Simulation summary

| Compound | Space group | Case | Theory | Remark | Vacuum work function [eV] | experiment |
|---|---|---|---|---|---|---|
| CoGa4Ru2Sc(11-20) surface | R-3m | t_film = 8.5 Å | GGA-PBEsol | - | 4.52 | - |
| AlMg2Pd5(100) surface | Pbam | t_film = 13.5 Å | vdW-DF2 | - | 4.47 | - |
| CdI2-type Te2Ti | - | nanosheet, 3-layer | GGA-PBEsol | - | 4.95 | Te2Ti (1T-CdI2 type, P-3m1): work function 5.5 eV ((001) face, very-low-energy electron diffraction) |
| GeHfRh(10-10) surface | P-62m | t_film = 17.0 Å | GGA-PBEsol | - | 4.00 | - |
| Ni4Zn(10-11) surface | R-3m | t_film = 8.6 Å | HSE | doubtful: the cells may be in different spin or electronic states, so their differences needn't come from the stated change | 4.17 | - |
| BaMgAu2 | - | (11-20) film, about 14 Å thick (on the ordered crystal's own axes) | HSE12 | - | 3.09 | - |
| Au6Ag5Ge | Immm | (001) surface, 12.2 Å film | SG4 | doubtful: the k-mesh, or the interpolation on it, may be too coarse | 4.57 | - |
| AgBiSn(11-20) surface | R-3m | t_film = 6.7 Å | r²SCAN | - | 4.15 | - |
| V4Ru3Co | P4/mmm | (110) surface, 8.4 Å film | GGA-PBEsol | - | 4.72 | - |
| Co8Si | I4/mmm | (110) surface, 15.6 Å film | GGA-PBEsol | - | 4.88 | - |
| Cu2GaPt5(100) surface | Pbam | t_film = 10.7 Å | HSE | - | 4.89 | - |
| Ba5Ca | P4/mmm | (110) surface, 10.3 Å film | vdW-DF2 | - | 2.75 | - |
| B2Ru(110) surface | Pmmn | t_film = 7.3 Å | DFT-LDA | - | 5.61 | - |
| Bi2InY | - | (110)-oriented slab, ≈9 Å thick, Y → Sc substitution at the outermost Y sites | r²SCAN | - | 3.93 | - |
| Y3Cu2Zn4 | C2/m | (001) surface, 22.7 Å film | GGA-PBEsol | - | 3.19 | - |
| WPt3Cu2 | P4/mmm | (101) surface, 10.7 Å film | GGA-PBEsol | - | 5.10 | - |
| Ti3AlO | Cmcm | (110) surface, 11.6 Å film | HSEsol | - | 3.47 | - |
| Cu7Ga2Zn2(010) surface | Imm2 | t_film = 16.2 Å | MS-B86bl | - | 4.24 | - |
| In3ScZr2(100) surface | Cmmm | t_film = 8.8 Å | MS0 | - | 3.85 | - |
| S2Si | - | Ga dopant on a Si site (Ga_Si) in a sheet, 11.1% Ga-doped | r²SCAN | - | 6.58 | - |
| MgRhScZn(110) surface | F-43m | t_film = 4.5 Å | DFT-LDA | - | 2.78 | - |
| Al3In2RhY3(10-10) surface | P-62m | t_film = 12.3 Å | DFT-LDA | - | 3.69 | - |
| YSc2ZrSb2 | I4mm | (100) surface, 4.2 Å film | r²SCAN | - | 3.41 | - |
| B2 IrYb(110) surface | - | t_film = 9.3 Å | N12 | doubtful: this method may have relaxed the cell to another structure than the given one | 2.45 | - |